ordered Mg₀.₅Zn₀.₅O [P4̄m2] was studied in DFT (PBEsol) (remark: without LO-TO splitting), where its highest zone-center phonon frequency equals 531 cm-1.
ordered Ge₀.₇₅Si₀.₂₅ [P6̄m2] (under uniaxial strain of -1.5% in the [0001] direction) was studied in Tersoff (force field) (remark: without LO-TO splitting), where its highest zone-center phonon frequency equals 438 cm-1.
Mg₃SbBi [P3m1] (+0.8% equibiaxial strain in (0001)) was studied in DFT (r2SCAN) (remark: without LO-TO splitting), where its highest zone-center phonon frequency equals 244 cm-1.
rock salt NaI (under uniaxial strain of -4.5% in the [111] direction) was studied in DFT (PBEsol) (remark: doubtful; without LO-TO splitting), where its highest zone-center phonon frequency equals 134 cm-1. In experiments on NaI (Fm-3m), the highest zone-centre phonon is 115 cm⁻¹ (film, far-infrared transmission).
Within DFT (PBE), CsCl-type AuZn (shear strain of +3% between the [001] and [110] directions) (remark: without LO-TO splitting) is found to have a highest zone-center phonon frequency of 142 cm-1.
2H-SiC (+1.5% equibiaxial strain in (0001)) was studied in GFN1-xTB (tight binding) (remark: without LO-TO splitting), where its highest zone-center phonon frequency equals 704 cm-1. Measurements on unstrained SiC (3-layer polytype, F-43m) find a highest zone-centre phonon of 795 cm⁻¹ (Raman).
K₂SbNbO₆ [Fm3̄m] was studied in DFT (PBEsol) (remark: without LO-TO splitting), where its highest zone-center phonon frequency equals 853 cm-1.
Within MACE-MPA-0 (machine-learned potential), InSb [P6₃mc] (cell parameters taken from GaSb) (remark: without LO-TO splitting) is found to have a highest zone-center phonon frequency of 227 cm-1. As measured, unstrained InSb (F-43m) has a highest zone-centre phonon of 184.8 cm⁻¹.